r2SCAN run on AuMoTiHf (space group P4mm) finished: formation energy = -0.37 eV per atom
GW (G₀W₀@HSE06) run on InAg2BS4 (space group I-4), +1% isotropic strain within the (001) plane finished: calculated bandgap energy = 2.45 eV
PET-MAD-S 1.6 (machine-learned potential) run on Ga2CuLiSe4 (space group I-4) finished: lowest Γ-point phonon frequency excluding acoustic modes (imaginary reported as negative) = 64.13 cm⁻¹
DD-r²SCANH run on SiBr2Cl (space group C2/m), at 0.5 GPa finished: calculated bandgap energy = 7.14 eV
r2SCAN run on Ba2ScTiO6 (space group Fm-3m), on the lattice of Ba2ScSnO6 finished: average nearest-neighbor distance = 2.209 Å, ⟨d⟩ from the Ti site to its 6 NNs = 2.005 Å
r2SCAN run on TlBiS2 (thallium bismuth sulfide) (space group R-3m), at 1 GPa (remark: doubtful) finished: ⟨ε∞⟩ = 13.01, average lattice thermal conductivity at 300 K = 1.314 W/(m K), 300 K lattice thermal conductivity (LTC) transverse to the c axis = 1.438 W/(m K), c-axis lattice thermal conductivity at 300 K = 1.065 W/(m K), average lattice thermal conductivity of the isotopically pure crystal at 300 K = 1.315 W/(m K), long-wavelength index of refraction (isotropic average) = 3.606 [lab value: TlBiS2 (R-3m) at ambient pressure: thermal conductivity 0.875 W/(m K) (300 K)]
MACE-MPA-0 (machine-learned potential) run on RhLaP (space group I4_1md) finished: lowest Γ-point phonon frequency excluding acoustic modes (imaginary reported as negative) = 64.50 cm⁻¹
vdW-DF-cx run on W2Rh2CuAl3 (space group P4mm) finished: DOS within ~0.2 eV of EF = 0.523 states/eV per atom